| Crystal | Symmetry | Functional | Remark | Result | expt. |
|---|---|---|---|---|---|
| tetragonal Sn3CuBa | I4mm, #107 | LDA | - | mean density of states in a window of roughly ±0.2 eV centred on EF 0.288 states/eV per atom | - |
| monoclinic AgKO2 | C2/c, #15 | r2SCAN | - | static k value 6 | - |
| rhombohedral CaLuPO | R-3m, #166 | PBEsol | - | elastic constant C13 53.17 GPa; elastic constant C33 61.39 GPa; elastic constant C44 54.49 GPa; Poisson's ratio (Hill) 0.317; polycrystalline P-wave velocity 4.089 km/s; S-wave velocity of the polycrystalline material 2.119 km/s | - |
| trigonal VHfI6 | P-31m, #162 | revPBE0 | not the ground state | calculated band gap 2.6 eV | - |
| tetragonal CaBaSb | P4/nmm, #129 | vdW-DF3-opt1 | - | cell volume per atom 36 Å³ per atom | - |
| cubic Mo4HfSc | F-43m, #216 | HSE06 | - | bulk modulus B0 194 GPa | - |
| rhombohedral AgGePSe | R3m, #160 | r2SCAN | - | lowest q = 0 optical phonon frequency ν_opt (minus sign if imaginary) 29.52 1/cm | - |
| hexagonal AlAgY | P-62m, #189 | r2SCAN | - | cell volume per atom 21 Å³ per atom | - |
| NaInTiF6 | P312 | r2SCAN+SOC | - | formation energy from the elements -3.2 eV/atom | - |
| TaNi2Ga | P4/mmm | r2SCAN | - | cell volume per atom 13 Å³ per atom | TaNi2Ga (Fm-3m): volume = 13.05 Å³/atom (diffraction) |
| MgPb4Te4Se | C2/m | HSE06 | - | crystal density 7.541 g/cc; average nearest-neighbour interatomic distance 3.060 angstrom; cell parameter a 14.87 angstrom; cell length b 4.474 angstrom; unit cell dimension c 10.98 angstrom; β angle of the conventional unit cell 119.6 deg | - |
| trigonal Be3Sn3Se4Te2 | P3m1, #156 | PBEsol | doubtful: the smearing may have much effect on the result; without LO-TO splitting | top zone-centre optical mode 468 1/cm | - |